Calculated properties

r²SCAN with the coupling to phonons gives LiTc3Pd2 (P-6m2) a Sommerfeld coefficient γ in r2SCAN of 28.42 mJ/(mol K²).
r²SCAN with the coupling to phonons predicts that LiSn2P2 (R-3m) has a Sommerfeld coefficient γ in r2SCAN of 5.69 mJ/(mol K²).
r²SCAN predicts that CdSe2O5 (C2/c) has a density of 4.79 g/cm³ and a cohesive energy of 3.52 eV/atom.
HSE06 predicts that ThAu2As2 (P-3m1) has a computed band gap of 0.19 eV.
PBEsol predicts that YCuSi (P63/mmc) has a density of 5.55 g/cm³ and a states at Fermi level of 0.44 per eV per atom.
r²SCAN gives PbTaS2 (P63/mmc) a width of the hyperbolic range of photon energy of 0.37 eV, a chroma C* of 1, a lightness L* of 68, a redness a* of 0.00, a yellowness b* of 1 and a least plasma energy over polarisations of 2.84 eV.
r²SCAN+rVV10 gives BaMnSbF (P4/nmm) a density-of-states mass of the electrons of 3.64 mₑ, an electron mass in the lightest direction of 1.73 mₑ, an electron mass in the heaviest direction of 3.18 mₑ, an electrons' distance to the next band at their edge of 0.00 eV, a density-of-states mass of the holes of 3.13 mₑ and a hole mass in the lightest direction of 0.42 mₑ.
r²SCAN+rVV10 gives CrTi2Te4 (C2/m) a density of 6.29 g/cm³, an energy above competing phases of -8 meV/atom, a cohesive energy of 4.12 eV/atom and a states at Fermi level of 0.25 per eV per atom.
Boltzmann equation in PET-OMat (on a structure that the potential relaxed and DFT didn't) predicts that CeNiGe (F-43m) (temperature: 300) has a mean lattice thermal conductivity at 300 K by the Boltzmann equation in a learned potential of 1.80 W/(m K), a lattice thermal conductivity in its best direction at 300 K by the Boltzmann equation in a learned potential of 1.80 W/(m K), a lattice thermal conductivity in its worst direction at 300 K by the Boltzmann equation in a learned potential of 1.80 W/(m K), a ratio of the best direction's lattice thermal conductivity to the worst's at 300 K by the Boltzmann equation in a learned potential of 1.00, a mean lattice thermal conductivity with one isotope of each element at 300 K by the Boltzmann equation in a learned potential of 1.80 W/(m K) and a mean width of the phonons, as a share of their frequency, at 300 K by the Boltzmann equation in a learned potential of 5.1 %.
r²SCAN gives Sn2SiSe4 (Pc) a density of 4.46 g/cm³, an energy above competing phases of 38 meV/atom and a cohesive energy of 3.49 eV/atom.
r²SCAN+rVV10, from the optical spectrum gives CaPt6B4 (P-3m1) a plasma energy of the free electrons of 4.27 eV.
r²SCAN+rVV10 gives KSnCl3 (R3c) (remark: without LO-TO splitting) a highest zone-center phonon frequency of 269 cm⁻¹.
r²SCAN, of the electrons alone, at long wavelengths gives BiAlO3 (R3m) a refractive index of 2.304 and a birefringence of 0.076.
r²SCAN gives Li2NbSbO6 (R3) a volume of 11.2 Å³ per atom.
r²SCAN predicts that lithium phosphide (Li3P) (Fm-3m) has a volume of 13.0 Å³ per atom. Measurements on Li3P (P63/mmc) find a volume of 14.63 Å³/atom (167 K, diffraction).
the Bethe-Salpeter equation (on r²SCAN's bands) gives KMgHF2 (Pmma) a total oscillator strength of the first bright exciton of 5.78 per nm³, a height of the lowest singlet exciton above the lowest triplet of 665.9 meV, a best-polarised oscillator strength of the first bright exciton of 17.3 per nm³, a binding energy of the lowest singlet exciton by the Bethe-Salpeter equation of 1.288 eV and a height of the first bright exciton above the lowest singlet of 0.000 meV.
r²SCAN+rVV10 gives SnP2S6 (R3) a density of 3.04 g/cm³, an energy above competing phases of -48 meV/atom and a cohesive energy of 3.60 eV/atom.
r²SCAN gives RbNbMoO6 (P41) a volume of 15.9 Å³ per atom.
HSE06+D3 predicts that HfSe2S (P21/m) has a computed least direct gap of 1.08 eV, a computed band gap with spin-orbit coupling of 0.86 eV, a density of 7.25 g/cm³ and an energy above competing phases of -25 meV/atom.
r²SCAN gives CeRu3Si2 (P6/mmm) a volume of 16.3 Å³ per atom.
r²SCAN+rVV10 predicts that Bi2ICl (C2/m) (gap: HSE06, wavelength: 589, thickness: 500) has a computed Kane energy of the transition across the least direct gap of 1.21 eV.
r²SCAN gives Ti6BeTe2 (P-62m) a net magnetic moment of 0.00 μB per atom.
r²SCAN+rVV10 predicts that Na2Ba2UO2S4 (P-1) has a density of 4.73 g/cm³, an energy above competing phases of -40 meV/atom and a cohesive energy of 5.13 eV/atom.
r²SCAN gives NaNbSi2O7·3H2O (Cc) a volume of 9.7 Å³ per atom.